{"formula": "CaMg5As4", "sg": "P-3m1", "case": "+1% biaxial strain in the (0001) plane", "xc": "LMBJ", "harmonic mean of the directional hole effective masses [m0]": 0.297}
{"formula": "AlGaS2", "sg": "Cm, no. 8", "case": "on the lattice of AlGaSe2", "xc": "r2SCAN+D3(BJ)", "harmonic mean of the directional hole effective masses [m0]": 0.833}
{"formula": "C7H8N4S", "sg": "P21", "xc": "rev-vdW-DF2", "harmonic mean of the directional hole effective masses [m0]": 3.808}
{"formula": "dicalcium diphosphate", "sg": "C2/m, no. 12", "xc": "DFT (r2SCAN)", "harmonic mean of the directional hole effective masses [m0]": 2.537, "maximum zone-centre phonon frequency ω_max of the modelled cell [cm-1]": 1177}
{"formula": "Cd2STe", "sg": "I-42d, no. 122", "xc": "mTASK", "harmonic mean of the directional hole effective masses [m0]": 0.398}
{"formula": "magnesium germanium diarsenide", "sg": "I-42d, no. 122", "case": "at 2 GPa", "xc": "DFT (r2SCAN)", "harmonic mean of the directional hole effective masses [m0]": 0.208}
{"formula": "Ca2SbI", "sg": "P3m1, no. 156", "xc": "DFT (LDA)", "remark": "doubtful", "harmonic mean of the directional hole effective masses [m0]": 0.806}
{"formula": "lanthanum pyrosilicate", "sg": "Fd-3m, no. 227", "xc": "DFT-PBEsol", "remark": "doubtful", "harmonic mean of the directional hole effective masses [m0]": 0.798}
{"formula": "YSc2Ga2N5", "sg": "R3m, no. 160", "case": "on the lattice of YSc2In2N5", "xc": "LAK", "harmonic mean of the directional hole effective masses [m0]": 0.674}
{"formula": "SiS2-type beryllium dichloride", "xc": "rev-vdW-DF2", "harmonic mean of the directional hole effective masses [m0]": 2.901}
{"formula": "CH8N4O4Se", "sg": "P-1", "xc": "rVV10", "remark": "doubtful", "harmonic mean of the directional hole effective masses [m0]": 4.212}
{"formula": "Hf2SnS2Se4", "sg": "P3m1, no. 156", "case": "at 2 GPa", "xc": "OFR2", "harmonic mean of the directional hole effective masses [m0]": 0.286}
{"formula": "zirconium(IV) oxide", "sg": "Pnma, no. 62", "xc": "DFT-PBEsol", "remark": "doubtful", "harmonic mean of the directional hole effective masses [m0]": 1.228}
{"formula": "TiSOCl6", "sg": "P-1, no. 2", "case": "-3% biaxial strain in the (001) plane, other dimensions held", "xc": "SOGGA11", "harmonic mean of the directional hole effective masses [m0]": 2.747}
{"formula": "SrBi2SnO6", "sg": "R3, no. 146", "xc": "LAK", "remark": "doubtful", "harmonic mean of the directional hole effective masses [m0]": 8.053}
{"formula": "Mg2SiO4", "sg": "P-3m1", "case": "-0.8% biaxial strain in the (0001) plane", "xc": "DFT (r2SCAN)", "harmonic mean of the directional hole effective masses [m0]": 3.429, "E_strain [meV/atom]": 1.284, "mean biaxial stress (tension positive) [GPa]": -2.086}
{"formula": "Ag2ZnSiTe4", "sg": "I-4", "xc": "DFT-PBEsol", "harmonic mean of the directional hole effective masses [m0]": 0.156}
{"formula": "MgHg3Se2Te2", "sg": "Cmm2, no. 35", "xc": "DFT (r2SCAN)", "remark": "doubtful: the gap is so narrow that the bands may be inverted", "harmonic mean of the directional hole effective masses [m0]": 0.109}
{"formula": "Li4HF3", "sg": "Pm-3m, no. 221", "xc": "DFT-PBEsol", "harmonic mean of the directional hole effective masses [m0]": 1.943, "shear modulus (VRH average) [GPa]": 48.77, "VRH-averaged elastic modulus E [GPa]": 115.9, "elastic modulus C11 [GPa]": 112.6, "elastic modulus C12 [GPa]": 36.73}
{"formula": "MgAt2", "sg": "I-42d, no. 122", "xc": "mTASK", "remark": "doubtful", "harmonic mean of the directional hole effective masses [m0]": 1.150}
{"formula": "C7H3F2P", "sg": "P21/m, no. 11", "xc": "rVV10", "remark": "doubtful", "harmonic mean of the directional hole effective masses [m0]": 3.910}
{"formula": "YClAt2", "sg": "R3m, no. 160", "xc": "r2SCAN+rVV10", "harmonic mean of the directional hole effective masses [m0]": 0.497}
{"formula": "BaSrHfS4", "sg": "Cmmm, no. 65", "case": "+0.5% biaxial strain in the (001) plane", "xc": "DFT-PBEsol", "remark": "doubtful", "harmonic mean of the directional hole effective masses [m0]": 0.830}
{"formula": "BaGe3Te4", "sg": "Pm", "xc": "TASK", "harmonic mean of the directional hole effective masses [m0]": 0.362}
{"formula": "chalcopyrite copper gallium ditelluride", "case": "+1% uniaxial strain along [110]", "xc": "DFT (r2SCAN)", "harmonic mean of the directional hole effective masses [m0]": 0.167, "E_strain [meV/atom]": 0.630, "uniaxial stress σ (positive in tension) [GPa]": 0.739, "observed": "CuGaTe2 (I-42d): hole mass = 0.65 m_e (powder, doped, 300 K, density-of-states mass from measured Seebeck and Hall data)"}
{"formula": "CdAl4SbAs3Se", "sg": "Pm, no. 6", "case": "+2.25% biaxial strain in the (100) plane, other dimensions held", "xc": "DFT-PBEsol", "harmonic mean of the directional hole effective masses [m0]": 0.252, "E_strain [meV/atom]": 11.39, "mean biaxial stress (tension positive) [GPa]": 3.155}
{"formula": "C5H5FIN", "sg": "P21/m", "case": "at 4.5 GPa", "xc": "mBJ", "remark": "doubtful", "harmonic mean of the directional hole effective masses [m0]": 2.133}
{"formula": "TeAsI", "sg": "C2/m, no. 12", "xc": "LAK", "harmonic mean of the directional hole effective masses [m0]": 0.899}
{"formula": "Cu2HgTiS4", "sg": "I-42m", "case": "+2.25% uniaxial strain along [100]", "xc": "DFT (r2SCAN)", "remark": "doubtful", "harmonic mean of the directional hole effective masses [m0]": 1.097}
{"formula": "γ-tellurium(IV) oxide", "xc": "SG4", "harmonic mean of the directional hole effective masses [m0]": 3.223, "median ħω of optical transitions [eV]": 5.972}
{"formula": "MgTiO3", "sg": "P4mm", "xc": "vdW-DF2", "remark": "doubtful", "harmonic mean of the directional hole effective masses [m0]": 1.443}
{"formula": "potassium manganese trichloride", "sg": "Pm-3m, no. 221", "case": "-3% biaxial strain in the (111) plane, other dimensions held", "xc": "r2SCAN+rVV10", "remark": "doubtful", "harmonic mean of the directional hole effective masses [m0]": 1.100}